Calculated properties

crystal  symmetry  case  theory  result  expt.
Y<sub>4</sub>InSe<sub>3</sub>  R-3m  spin-orbit: if heavy  r2SCAN  minimum eigenvalue of the electron-phonon resistivity tensor ρ<sub>e</sub>-ph at 300 K 64.83 μΩ-cm; ratio of the largest to the smallest principal resistivity 1.15; phonon contribution to the resistivity at 77 K from Ziman's formula with the r2SCAN functional and any spin-orbit coupling (SOC) correction 14.88 μΩ-cm; phonon-limited TCR at 300 K (r2SCAN, including any SOC correction) 0.345 % per K; electron Drude lifetime τ<sub>D</sub> at T = 300 K from r2SCAN, with spin–orbit correction if any 5.2 fs; unscreened plasma frequency (r2SCAN, spin-orbit corrected where applicable) 3.64 eV  -
K<sub>3</sub>In<sub>4</sub>Bi<sub>4</sub>  C2/m  -  PBEsol  minimum eigenvalue of the electron-phonon resistivity tensor ρ<sub>e</sub>-ph at 300 K 116.05 μΩ-cm; ratio of the largest to the smallest principal resistivity 3.52; electron-phonon resistivity at 77 K in the Ziman approximation 46.15 μΩ-cm; temperature coefficient of the phonon-limited resistivity at 300 K 0.337 % per K; Drude scattering time τ at 300 K 5.9 fs; unscreened plasma energy ħω_p calculated with the PBEsol functional 2.09 eV  -
Ta<sub>4</sub>Ga<sub>2</sub>C  C2/m  -  r2SCAN  minimum eigenvalue of the electron-phonon resistivity tensor ρ<sub>e</sub>-ph at 300 K 16.89 μΩ-cm; ratio of the largest to the smallest principal resistivity 4.84; phonon-limited resistivity at 77 K from the Ziman formula (r2SCAN) 4.48 μΩ-cm; phonon-limited (1/ρ)(dρ/dT) at T = 300 K from r2SCAN 0.367 % per K; τ<sub>Drude</sub> (300 K, r2SCAN) 10.6 fs; Drude plasma frequency calculated with r2SCAN 4.16 eV  -
cubic ZrC  -  -  PBEsol  minimum eigenvalue of the electron-phonon resistivity tensor ρ<sub>e</sub>-ph at 300 K 16.08 μΩ-cm; ratio of the largest to the smallest principal resistivity 1.00; electron-phonon resistivity at 77 K in the Ziman approximation 0.79 μΩ-cm; temperature coefficient of the phonon-limited resistivity at 300 K 0.515 % per K; Drude scattering time τ at 300 K 29.6 fs; unscreened plasma energy ħω_p calculated with the PBEsol functional 3.21 eV  -
Ti<sub>3</sub>O  P-31c  -  PBEsol  minimum eigenvalue of the electron-phonon resistivity tensor ρ<sub>e</sub>-ph at 300 K 61.95 μΩ-cm; ratio of the largest to the smallest principal resistivity 4.18; electron-phonon resistivity at 77 K in the Ziman approximation 12.93 μΩ-cm; temperature coefficient of the phonon-limited resistivity at 300 K 0.397 % per K; Drude scattering time τ at 300 K 14.1 fs; unscreened plasma energy ħω_p calculated with the PBEsol functional 1.66 eV  -
NbV<sub>2</sub>C  Cmcm  -  r2SCAN  minimum eigenvalue of the electron-phonon resistivity tensor ρ<sub>e</sub>-ph at 300 K 15.00 μΩ-cm  -
FeAl<sub>3</sub>Si<sub>2</sub>  Pbcn  -  PBEsol  minimum eigenvalue of the electron-phonon resistivity tensor ρ<sub>e</sub>-ph at 300 K 31.77 μΩ-cm; ratio of the largest to the smallest principal resistivity 3.05; electron-phonon resistivity at 77 K in the Ziman approximation 5.06 μΩ-cm; temperature coefficient of the phonon-limited resistivity at 300 K 0.408 % per K; Drude scattering time τ at 300 K 11.1 fs; unscreened plasma energy ħω_p calculated with the PBEsol functional 2.80 eV  -
Mo<sub>2</sub>C  P-31m  -  r2SCAN  minimum eigenvalue of the electron-phonon resistivity tensor ρ<sub>e</sub>-ph at 300 K 48.16 μΩ-cm  -
Sc3SnB  Pm-3m  -  PBEsol  minimum eigenvalue of the electron-phonon resistivity tensor ρ<sub>e</sub>-ph at 300 K 57.57 μΩ-cm; ratio of the largest to the smallest principal resistivity 1.00; electron-phonon resistivity at 77 K in the Ziman approximation 6.57 μΩ-cm; temperature coefficient of the phonon-limited resistivity at 300 K 0.412 % per K; Drude scattering time τ at 300 K 31.7 fs; unscreened plasma energy ħω_p calculated with the PBEsol functional 1.64 eV  -
rock-salt HfN  Fm-3m  -  PBEsol  minimum eigenvalue of the electron-phonon resistivity tensor ρ<sub>e</sub>-ph at 300 K 11.00 μΩ-cm; ratio of the largest to the smallest principal resistivity 1.00; electron-phonon resistivity at 77 K in the Ziman approximation 1.39 μΩ-cm; temperature coefficient of the phonon-limited resistivity at 300 K 0.416 % per K; Drude scattering time τ at 300 K 5.1 fs; unscreened plasma energy ħω_p calculated with the PBEsol functional 9.32 eV  HfN (Fm-3m): plasma energy 7.3 eV (film, 295 K, Drude-Lorentz fit to published optical spectra)
Tb<sub>2</sub>PtAl<sub>4</sub>Si<sub>2</sub>  I4/mmm  -  PBEsol  minimum eigenvalue of the electron-phonon resistivity tensor ρ<sub>e</sub>-ph at 300 K 17.67 μΩ-cm; ratio of the largest to the smallest principal resistivity 3.98; electron-phonon resistivity at 77 K in the Ziman approximation 3.17 μΩ-cm; temperature coefficient of the phonon-limited resistivity at 300 K 0.379 % per K; Drude scattering time τ at 300 K 13.0 fs; unscreened plasma energy ħω_p calculated with the PBEsol functional 4.00 eV  -
Sc<sub>4</sub>TiN<sub>5</sub>  I4/mmm  -  PBEsol  minimum eigenvalue of the electron-phonon resistivity tensor ρ<sub>e</sub>-ph at 300 K 21.48 μΩ-cm; ratio of the largest to the smallest principal resistivity 1.64; electron-phonon resistivity at 77 K in the Ziman approximation 1.67 μΩ-cm; temperature coefficient of the phonon-limited resistivity at 300 K 0.462 % per K; Drude scattering time τ at 300 K 14.0 fs; unscreened plasma energy ħω_p calculated with the PBEsol functional 3.76 eV  -
Tb<sub>2</sub>Rh<sub>2</sub>Ge  C2/c  -  r2SCAN  minimum eigenvalue of the electron-phonon resistivity tensor ρ<sub>e</sub>-ph at 300 K 65.49 μΩ-cm  -
Ca<sub>2</sub>Er<sub>3</sub>Te<sub>6</sub>  C2/m  -  PBEsol  minimum eigenvalue of the electron-phonon resistivity tensor ρ<sub>e</sub>-ph at 300 K 31.05 μΩ-cm; ratio of the largest to the smallest principal resistivity 1.24; electron-phonon resistivity at 77 K in the Ziman approximation 6.70 μΩ-cm; temperature coefficient of the phonon-limited resistivity at 300 K 0.347 % per K; Drude scattering time τ at 300 K 18.8 fs; unscreened plasma energy ħω_p calculated with the PBEsol functional 2.78 eV  -
Ta<sub>2</sub>NiAs  P2<sub>1</sub>/m  -  r2SCAN  minimum eigenvalue of the electron-phonon resistivity tensor ρ<sub>e</sub>-ph at 300 K 29.41 μΩ-cm  -
In<sub>3</sub>Se<sub>2</sub>  R-3m  -  PBEsol  minimum eigenvalue of the electron-phonon resistivity tensor ρ<sub>e</sub>-ph at 300 K 33.53 μΩ-cm; ratio of the largest to the smallest principal resistivity 1.11; electron-phonon resistivity at 77 K in the Ziman approximation 7.23 μΩ-cm; temperature coefficient of the phonon-limited resistivity at 300 K 0.344 % per K; Drude scattering time τ at 300 K 9.4 fs; unscreened plasma energy ħω_p calculated with the PBEsol functional 3.89 eV  -